At the MACE-MPA-0 (machine-learned potential) level, TaNb5N6 (P-6m2) shows a bulk modulus B0 of 348 GPa.

According to DFT-r2SCAN, KSrZrNbO6 (P4/nmm) (+2.25% biaxial strain in the (001) plane) (remark: doubtful) has a hole effective mass mh* harmonically averaged over directions of 1.664 m0.

Experimentally, HfN (Fm-3m) has a volume of 11.53 Å³/atom (diffraction). According to DFT-r2SCAN, HfN (P6_3mc) has a mean atomic volume of 15 Å³ per atom.

At the DFT-PBE level, La2Ag3Pd3Al4 (Amm2) ((100) in-plane biaxial strain of -0.8%) shows a mean atomic volume of 19 Å³ per atom.

According to DFT-PBE, Cs2Pb2Br3I3 (Pmmm) (under 0.5 GPa) has an electron effective mass of 0.14 m0.

According to DFT-PBE, Ga4AlAs3Sb2 (Cm) ((001) in-plane biaxial strain of +0.8%) has a strain energy of 0.931 meV per atom and a direction-averaged in-plane stress σip (positive for tension) of 0.821 GPa.

At the DFT-PBEsol level, W8SiCN6 (Fmm2) (uniaxially strained by -3% along [100], zero transverse strain) shows a DOS near EF (about ±0.4 eV) of 0.410 states/eV per atom, a strain energy of 23.36 meV per atom and a uniaxial stress (tension positive) of -23.46 GPa.

At the DFT-PBE level, HfGe3O8 (Immm) (fixed HfTi3O8 cell) (remark: without LO-TO splitting) shows an ω_max(Γ) of 768 1/cm.

At the PBE+U level, inverse trirutile Mn2TeO6 (P4_2/mnm) shows a max. atomic spin moment ms of 3.940 μ_B.

At the DFT-PBE level, Ba2ZrHfO6 (P4/mmm) (fixed Ba2ZrTiO6 cell) shows a mean NN distance of 2.237 angstrom and a ⟨dNN⟩ (Hf site, 6-fold coordination) of 2.067 angstrom.

At the DFT-PBEsol level, BaMnAu2 (P4/mmm) (-0.5% biaxial strain in the (110) plane) shows a DOS near EF (about ±0.2 eV) of 0.662 states/eV per atom, an average vF of 4.833 10⁵ m/s, a DOS spin polarization near EF of -42.67 %, a max. atomic spin moment ms of 3.866 μ_B, a strain energy of 0.574 meV per atom and a direction-averaged in-plane stress σip (positive for tension) of -0.744 GPa.

According to CHGNet 0.3.0 (machine-learned potential), LaBiAl2O6 (I-42m) has a lowest optical-branch frequency at the BZ center (negative for an imaginary mode) of -104.0 1/cm.

Experimentally, PbSnO3 (Fd-3m) has a band gap of 2.8 eV (powder, UV-vis diffuse reflectance). According to DFT-PBEsol, cubic perovskite PbSnO3 (remark: doubtful) has a theoretical minimum direct band gap of 2.596 eV.

According to GFN1-xTB (tight binding), WMo2VS8 (Pmm2) (remark: doubtful: it relaxed to a cell whose proportions differ from the given one's by over 8%) has a lowest optical-branch frequency at the BZ center (negative for an imaginary mode) of 18.00 1/cm.

According to GLLB-SC, Sc2Ge2Te5 (P-3m1) has a hole effective mass mh* harmonically averaged over directions of 0.566 m0.

At the DFT-PBEsol level, Zn2STe (P3m1) (-2.25% biaxial strain in the (11-20) plane, other dimensions held) (remark: without LO-TO splitting) shows an ω_max(Γ) of 320 1/cm.